Calculated properties

Compound & Space group & System & Functional & Remark & Result & lab value \\
\hline
CeMn2Ge2 & I4/mmm & neutral cerium monovacancy, 25-atom supercell, elemental reference states & PBEsol & - & formation energy 4.0 eV & - \\
SnSi5C6 & P3m1 & - & PBE+D3 & - & calculated width of the largest electronic gap close to EF 0.726 eV; calculated HOMO-LUMO gap 0.726 eV & - \\
MoVS2Se2 & P3m1 & - & LDA & - & N(E) within ~0.4 eV of EF 0.415 states/eV per atom; max. atomic spin moment ms 0.000 Bohr magnetons & - \\
Li3Cl2I(100) surface & I4/mmm & slab thickness = 11.6 Å & LAK & - & electron affinity 1.7 eV & - \\
NbS2 & P6_3/mmc & neutral sulfur monovacancy, 24-atom supercell, S-rich conditions & optB88-vdW & doubtful: it includes the strain energy of another functional's geometry & formation energy 2.7 eV & - \\
IrRh4Al5 & P4/m & neutral iridium-on-rhodium antisite defect, cell size N_atoms = 30 & PBEsol & - & mean outward displacement of first-shell atoms from the defect site 0.008 angstrom; maximum host-atom displacement 0.009 angstrom & - \\
InSn & C2/m & (010) surface, 11.3 Å film & PET-OMat-S (machine-learned potential) & - & specific surface energy 0.3 J/m2 & - \\
NbIr3 & - & (111)-cut slab, film thickness ~9 Å & PBE & - & work function 5.2 eV & - \\
GeSi3O8 & C2 & - & r2SCAN & - & hole effective mass (harmonic mean over directions) 2.404 m_e & - \\
SrSi2 & P4132 & (001) surface, 8.2 Å film & HSE06 & - & calculated band gap 0.0 eV & bulk SrSi2 (P4132): band gap 0.04 eV (infrared optical conductivity) \\
Zr4Nb2SiCN4 & Cm & - & PBEsol & - & average nearest-neighbor distance around C (CN = 5) 2.190 angstrom; average nearest-neighbor distance around Si (CN = 5) 2.566 angstrom & - \\
NaCdSb & Pnma & - & MACE-MPA-0 (machine-learned potential) & - & average volume per atom 27 A^3/atom & - \\
orthorhombic NiGe & - & - & PBEsol & - & ΔEf -0.4 eV/atom & - \\
Mg3Zn2O5 & R-3m & neutral Mg vacancy (site 2 of 2), 40-atom cell & PBEsol & - & mean outward displacement of first-shell atoms from the defect site 0.142 angstrom; maximum host-atom displacement 0.143 angstrom & - \\
PtPdSi & Amm2 & - & PBEsol & - & ΔEf -0.7 eV/atom & - \\
fcc K & - & neutral hydrogen interstitial, 27-atom supercell, elemental reference states & PBEsol & - & formation energy 0.0 eV & - \\